Simulation summary

HSE06@PBE predicts that ordered Ge1.5Si1.5N4 (Pm, monoclinic) (+0.75% biaxial strain parallel to (001)) has a calculated smallest direct gap of 4.896 eV.

PBE gives In6As5Sb (Pm) a volume of 30.7 Å³ per atom.

PBEsol predicts that SiO2 (silicon(IV) oxide) (C2, monoclinic) has a shortest distance from Si to another atom of 1.620 Å.

r2SCAN gives CoNiSi4 (P4/mmm, tetragonal) (-4.5% biaxial strain parallel to (001)) a density of states within about 0.2 eV of the Fermi level of 0.162 states/eV per atom, an energy relative to the unstrained cell of 40.05 meV/atom and a mean in-plane stress, positive in tension of -11.60 GPa.

PBEsol gives InGaAl2O6 (R3) a density of 5.654 g/cm³, a mean distance to the nearest neighbour of 1.922 Å, a lattice constant a of 5.035 Å, a lattice constant c of 13.43 Å and a mean distance from the In site to its 6 nearest neighbours of 2.172 Å.

PBEsol predicts that Lu (P63/mmc) has a volume of 27.5 Å³ per atom. In the lab, it shows a volume of 29.50 Å³/atom (diffraction).

rigid-ion Morse (force field) gives ordered Ge0.25Si0.75O2 (Cmmm, orthorhombic) (ε_[010] = -0.75%, uniaxial) an energy relative to the unstrained cell of 0.670 meV/atom and a uniaxial stress, positive in tension of -3.352 GPa.

PET-OMat-S (machine-learned potential) gives WTi3Si2Ge2 (Pm, monoclinic) (remark: without LO-TO splitting) a highest zone-center phonon of 393 cm⁻¹.

PBEsol predicts that PtCuAl (P3m1, trigonal) has a resistivity times mean free path, ρλ (in the basal plane) of 8.403 10⁻¹⁶ Ω m², a resistivity times mean free path, ρλ (along c) of 7.712 10⁻¹⁶ Ω m², a Poisson's ratio (Hill average) of 0.344, a longitudinal speed of sound in a polycrystal of 4.654 km/s, a transverse speed of sound in a polycrystal of 2.269 km/s and an elastic Debye temperature of 316.1 K.

r2SCAN gives rock-salt sodium iodide a bulk modulus of 17 GPa. As measured, it has a bulk modulus of 14.87 GPa (NaCl structure, ultrasonic).

PBE+D3(BJ) predicts that Sc3SbSe3Te3 (Pm, monoclinic) has a mean distance from the Sc site to its 6 nearest neighbours of 2.849 Å.

PET-OMAD-S (machine-learned potential) gives Co3NiSi8 (Cmmm) (at 4 GPa) a volume of 12.3 Å³ per atom.

r2SCAN gives GaAlAsSb (R3m, rhombohedral) a hole mass (harmonic mean over directions) of 0.131 m_e.

WC predicts that AgY2Ge2 (P4/mbm, tetragonal) has a density of states within about 0.2 eV of the Fermi level of 0.507 states/eV per atom.

optB88-vdW gives Ta2O5 (ditantalum pentoxide) (Cmmm, orthorhombic) (+1% biaxial strain parallel to (100)) a calculated smallest direct gap of 2.884 eV. Experiment gives unstrained Ta2O5 (Amm2) a band gap of 4.0 eV (powder, diffuse reflectance).

CHGNet 0.3.0 (machine-learned potential) predicts that cubic CsPbBr3 (Pm-3m) (+3.6% shear strain between [001] and [110]) (remark: doubtful: a reported test of magnetic order or of stability may not show what is said of it) has a lowest optical phonon at the zone centre (negative if imaginary) of -31.24 cm⁻¹.